Benchmark for Nd(ClO4)3 (P63/m)

Volume: measured: 13.78 Å³/atom (diffraction) | calculated: DFT-r2SCAN 13.79 Å³/atom